Simulation summary

ordered Sb2STe0.5Se1.5 in Pm
functional: r2SCAN+D3(BJ)
calculated VBM–CBM gap: 0.35 eV

BeZn3Te4 in I-42m
functional: r2SCAN
calculated VBM–CBM gap: 2.29 eV

Ga3Al2PAs4 in R3m, on the lattice of In3Al2PAs4
functional: AM05
calculated VBM–CBM gap: 0.15 eV

CsZnAs in C2/m
functional: TASK
calculated VBM–CBM gap: 1.98 eV

ZrS in P4/nmm, +1.6% biaxial strain in the (110) plane
functional: HSE06
calculated VBM–CBM gap: 0.00 eV
experiment: unstrained ZrS (NaCl type, Fm-3m): band gap = 0 eV (a metal, no gap)

L12 Ni3Sn in Pm-3m, -0.8% uniaxial strain along [001]
functional: HISS
calculated VBM–CBM gap: 0.00 eV
experiment: unstrained Ni3Sn (P63/mmc): band gap = 0 eV (metallic, no gap)

CO2 in R-3m, at 6 GPa
functional: DD-PBE0
remark: doubtful: the step to a band edge, which was taken from another method's bands, may not hold here
calculated VBM–CBM gap: 11.35 eV

K2CaIBr3 in Cm, +3% uniaxial strain along [010]
functional: DD-RSH-CAM
calculated VBM–CBM gap: 6.27 eV

chalcopyrite MgSiAs2, +3% biaxial strain in the (001) plane
functional: LDA
calculated VBM–CBM gap: 0.80 eV
experiment: unstrained MgSiAs2 (I-42d): band gap = 1.83 eV

Sr2PbO4 in Pbam
functional: HSE06
calculated VBM–CBM gap: 2.63 eV
experiment: optical gap = 1.75 eV (roughly, at room temperature, by diffuse reflectance, on a powder)

LiBaAs in P-6m2
functional: GW (G0W0@PBEsol)
calculated VBM–CBM gap: 1.09 eV

RbCrS2 in R3m
functional: PBEsol+DMFT
calculated VBM–CBM gap: 1.70 eV

Cs2AgRhCl6 in Fm-3m
functional: TM
calculated VBM–CBM gap: 0.87 eV

RbCu3SSe in P3m1
functional: HSE06
calculated VBM–CBM gap: 2.70 eV

Ba2LaSbO6 in R-3
functional: PBEsol0
calculated VBM–CBM gap: 6.53 eV

Sc2YN3 in Immm
functional: HSE06
calculated VBM–CBM gap: 0.91 eV